Computed values

We ran DFT (PBEsol) on Ni3CdP (Pm-3m) and found that its D(E) averaged from about 0.2 eV below to about 0.2 eV above EF is 0.446 states/eV per atom, its ħω_p (directional average) is 3.643 eV and its product of resistivity and electron mean free path, averaged over directions is 14.80 10⁻¹⁶ Ω m². When rocksalt lithium bromide (Fm-3m) (at 15 GPa) is calculated with DFT (PBEsol), the calculated Eg^dir is 6.022 eV. In the lab, LiBr (Fm-3m) at ambient pressure shows a band gap of 7.9 eV. We ran DFT (PBEsol) on AlCu (P4/mmm) and found that its V/N is 13.0 Å³/atom. As measured, AlCu (C2/m) has a volume of 14.03 Å³/atom (diffraction). When GeSiC2 (R3m) (+1% biaxial strain in the (0001) plane) is calculated with DFT (PBEsol), the E(ε) − E(0) is 3.324 meV per atom and the average in-plane stress (σxx + σyy)/2 (tensile > 0) is 4.729 GPa. We ran DFT (PBEsol) on InBN2 (P-4m2) (-2% biaxial strain in the (001) plane) and found that its V/N is 9.7 Å³/atom. We ran DFT-LDA on hexagonal zinc telluride (P6_3mc) and found that its calculated bandgap is 1.32 eV. In experiments on ZnTe (P63mc), the band gap is 2.3 eV (nanostructure, micro-photoluminescence of single nanowires at room temperature). We ran PBEsol on HSE06 bands with spin–orbit coupling on Zn2SeTe (P-4m2) and found that its isotropic average of the electron mobility at T = 300 K is 851.3 cm²/(V s), its 300 K electron mobility parallel to the basal plane is 828.6 cm²/(V s), its μn (∥ c, T = 300 K) is 896.8 cm²/(V s), its mean electron mobility in the plane of strain at 300 K is 828.6 cm²/(V s), its μe,⊥(300 K) along the strain-plane normal is 896.8 cm²/(V s) and its isotropically averaged hole mobility (T = 300 K) is 158.2 cm²/(V s). We ran PET-OMAD-S (machine-learned potential) on SiGe (P-6m2) and found that its incompressibility is 75 GPa. We ran DFT-LDA on Al2BSb3 (P3m1) and found that its calculated bandgap is 0.00 eV. When fcc Ir (Fm-3m) (+3.6% uniaxial strain along [001]) is calculated with AM05, the ρλ perpendicular to the c-axis is 3.852 10⁻¹⁶ Ω m² and the ρλ along the c-axis is 3.488 10⁻¹⁶ Ω m². We ran DFT (PBEsol) on GaAl2As2Sb (I-4m2) and found that its harmonic average of the effective mass of holes over crystal directions is 0.150 m0, its shear modulus (VRH average) is 35.54 GPa, its VRH Young's modulus is 89.90 GPa, its single-crystal elastic constant C11 is 118.2 GPa and its single-crystal elastic constant C12 is 25.26 GPa. When SrRh2Ge2 (I4/mmm) is calculated with DFT (PBEsol), the single-crystal elastic constant C33 is 122.4 GPa, the single-crystal elastic constant C44 is 64.24 GPa, the ν_VRH is 0.239, the polycrystalline longitudinal sound velocity is 4.810 km s⁻¹, the polycrystalline shear wave velocity is 2.818 km s⁻¹ and the ΘD (elastic) is 351.1 K.